{"formula": "rhombohedral ordered ZnS0.5Se0.5", "sg": "R3m", "xc": "MACE-MPA-0 (machine-learned potential)", "E_form [eV atom⁻¹]": -0.76}
{"formula": "monoclinic ordered TiSi0.5Ge0.5", "sg": "C2/m", "case": "(100)-plane biaxial strain: +1%, cell clamped out of plane", "xc": "DFT (PBEsol)", "near-Fermi-level density of states (DOS, window half-width ≈ 0.2 eV) [states/eV per atom]": 0.549, "energy difference ΔE with respect to the unstrained lattice [meV per atom]": 2.363, "average in-plane normal stress (+ tensile, − compressive) [GPa]": 2.628}
{"formula": "cubic MnCu3Te4 (manganese copper telluride)", "sg": "P-43m", "xc": "r2SCAN meta-GGA", "near-Fermi-level density of states (DOS, window half-width ≈ 0.2 eV) [states/eV per atom]": 0.561, "spin polarization ratio near the Fermi energy [%]": 10.52, "maximum atom-resolved spin moment [Bohr magnetons]": 3.887}
{"formula": "Si2H7N3O2", "sg": "P-1", "xc": "mBJ", "conduction-band effective mass [m0]": 4.47}
{"formula": "trigonal Mg4ZnHgAs4 (magnesium zinc mercury arsenide)", "sg": "P3m1", "xc": "WC", "median optical transition energy E_med [eV]": 2.772}
{"formula": "Sr2Sc2O5", "sg": "P4/mmm", "xc": "DFT (PBEsol)", "E_form [eV atom⁻¹]": -3.22}
{"formula": "BaCaSb", "sg": "P4/nmm", "xc": "mBEEF", "near-Fermi-level density of states (DOS, window half-width ≈ 0.2 eV) [states/eV per atom]": 1.475}
{"formula": "monoclinic TaWO5 (tantalum tungsten oxide)", "sg": "C2/c", "xc": "r2SCAN meta-GGA", "calculated E_gap [eV]": 0.00}
{"formula": "Ag2GeS3", "sg": "Cc", "xc": "MN15", "calculated E_gap [eV]": 3.11, "measured": "Ag2GeS3 (Cmc21): optical gap 2.04 eV (extrapolated as for an indirect gap, at an unstated temperature, by diffuse reflectance, on a polycrystalline sample)"}
{"formula": "Sr2LuInTe4", "sg": "Imma", "case": "C2/m order with 62% unlike pairs", "xc": "DFT (PBEsol)", "E_form [eV atom⁻¹]": -1.23}
{"formula": "tetragonal La4AsS7", "sg": "P-4m2", "xc": "r2SCAN meta-GGA", "E_form [eV atom⁻¹]": -2.02}
{"formula": "monoclinic CoPd2NiSi4 (cobalt palladium nickel silicide)", "sg": "Pm", "case": "-3% (001) biaxial strain", "xc": "r2SCAN meta-GGA", "cell length a [Å]": 7.744, "cell parameter along the b axis [Å]": 3.225, "c [Å]": 8.211, "density [g/cm3]": 7.198, "mean nearest-neighbour (NN) spacing [Å]": 2.306, "d_min(Ni–first shell) [Å]": 2.293}